First-principles data

r²SCAN run on sodium sulphate-V finished: lattice constant a = 5.832 Å, lattice constant b = 9.693 Å, lattice constant c = 12.23 Å; vs experimental value: a = 5.868, b = 9.829, c = 12.302 Å (diffraction, on the paper's own axes)
GGA-PBEsol run on K₄NaCl₅ (C2/m) finished: lattice constant a = 14.33 Å, lattice constant b = 4.307 Å, lattice constant c = 10.59 Å
GGA-PBE run on Sc3GaN4 (R-3m), S substituting for N (next to 3 Ga and 3 Sc), 6.25% S finished: lattice constant a = 3.197 Å, lattice constant c = 31.09 Å, mean distance from the doped site to its 6 nearest neighbours = 2.404 Å, change in volume per atom = 3.358 %
PBE+D3(BJ) run on TaNbW₂S₄Se₄ (P-6m2) finished: volume = 19 Å³/atom
PET-MAD-S 1.6 (machine-learned potential) run on SnSi2CGe2 (Imm2), (100) surface, 5.8 Å film finished: surface energy = 1.2 J/m2
LDA run on BaSrHfTiO₆ (Pmm2) (remark: doubtful: it includes the strain energy of another functional's geometry) finished: energy of mixing from BaSrTi2O6 and BaSrHf2O6 in the P4mm structure = 6.865 meV/atom
vdW-DF-cx run on tantalum digermanide (P6₂22), (0001) slab, 9.1 Å film finished: density of states within about 0.2 eV of the Fermi level = 0.646 states/eV per atom
r²SCAN run on FePt₂Hg (P4/mmm), (110) slab, 8.1 Å film finished: net magnetic moment = 1.0 μB/atom
GGA-PBEsol run on ZIS (Fd-3m), V_In⁰, 28-atom cell finished: calculated widest gap near the Fermi level = 1.142 eV, calculated gap between filled and empty levels = 0.000 eV; vs experimental value: undoped ZnIn2S4 (spinel, Fd-3m): band gap 2.4 eV (80 K, photoluminescence and resonant Raman)
GGA-PBE run on rock-salt LaTe (Fm-3m) finished: formation energy = -1.6 eV/atom; vs experimental value: formation enthalpy -279.2 kJ/mol (298 K, Knudsen effusion mass spectrometry)
GGA-PBEsol run on SnSi₂Ge₃ (P3m1), (11-20) slab, 8.1 Å film, hydrogen-capped finished: electron affinity = 3.4 eV
GGA-PBEsol run on Ta₂WCN₂ (Amm2), (010) slab, 4.4 Å film finished: mean distance to the nearest neighbour = 2.096 Å, distance between the film's outermost nuclei = 2.813 Å, shortest distance between two atoms = 2.048 Å
r2SCAN+rVV10 run on lithium iron arsenide (P4/nmm), (100) slab, 9.3 Å film (remark: doubtful) finished: density of states within about 0.2 eV of the Fermi level = 0.781 states/eV per atom
SCAN run on NiCuAl₃ (P-3m1), Li_Cu, 1 in 6 finished: density of states within about 0.4 eV of the Fermi level = 0.197 states/eV per atom
r²SCAN run on CsLiBr₂ (P4/nmm) finished: elastic constant C44 = 4.08 GPa, Poisson's ratio (Hill average) = 0.317
r²SCAN run on PdSeS (P2₁/c), Pd_Se⁰, 24-atom cell, from the pure elements (remark: doubtful: it includes the strain energy of another functional's geometry) finished: formation energy = 1.5 eV
GGA-PBEsol run on Ni₃Fe, (111)-oriented film, about 8 Å thick finished: work function = 5.2 eV
GGA-PBE run on MgSnAs₂ (R3m) finished: lattice constant a = 4.341 Å, lattice constant c = 21.07 Å
r²SCAN run on L11 PtAg (R-3m), Li substituting for Ag, 6.25% Li finished: density of states within about 0.4 eV of the Fermi level = 0.441 states/eV per atom
LDA run on ZrPtSi (F-43m), (110) slab, 8.6 Å film (remark: doubtful: it includes the strain energy of another functional's geometry) finished: surface energy = 2.4 J/m2
LDA+U run on CaPbZrTiO6 (Pm) finished: calculated band gap = 3.2 eV
LDA run on η-AuSn₄ (Ccce), (001) slab, 13.3 Å film (remark: doubtful: it includes the strain energy of another functional's geometry) finished: surface energy = 0.7 J/m2
PW91 run on Sn₃SiGe₄ (P-43m) (remark: doubtful: it includes the strain energy of another functional's geometry) finished: formation energy = 0.1 eV/atom
GGA-PBE run on Ti₅C₂N₃ (C2/m), W_Ti (next to 4 C and 2 N), 1 in 15 finished: density of states within about 0.4 eV of the Fermi level = 0.339 states/eV per atom
PBE+D3(BJ) run on ZrSSe (R3m) finished: lattice constant a = 3.589 Å, lattice constant c = 18.37 Å, density = 4.916 g/cm³, mean distance to the nearest neighbour = 2.610 Å, mean spacing of the layers = 6.122 Å
GGA-PBEsol run on SnGeC2, neutral Ge vacancy in a sheet, 32-atom cell (remark: doubtful) finished: net spin moment of the cell = 4 μB
GGA-PBE run on CaMg2Sb2 (P-3m1), (10-11) surface, 7.1 Å film (remark: doubtful: it includes the strain energy of another functional's geometry) finished: surface energy = 0.7 J/m2
PET-MAD-S 1.6 (machine-learned potential) run on RbLaS₂ (R-3m) finished: formation energy = -2.2 eV/atom
LDA run on FeCoNi (Imm2) finished: formation energy = 0.0 eV/atom
GGA-PBE run on SrCu₂Sb₂ (P4/nmm), Cu_Sb⁰ (5-fold site), 30-atom cell finished: mean outward shift of the defect site's first shell of neighbours = -0.157 Å, largest shift of a host atom = 0.186 Å
GGA-PBEsol run on Ba₂PbAs₂O₈ (P1) finished: formation energy = -2.0 eV/atom
WC run on Hf2Au (I4/mmm), (110) surface, 4.5 Å film finished: density of states within about 0.2 eV of the Fermi level = 1.585 states/eV per atom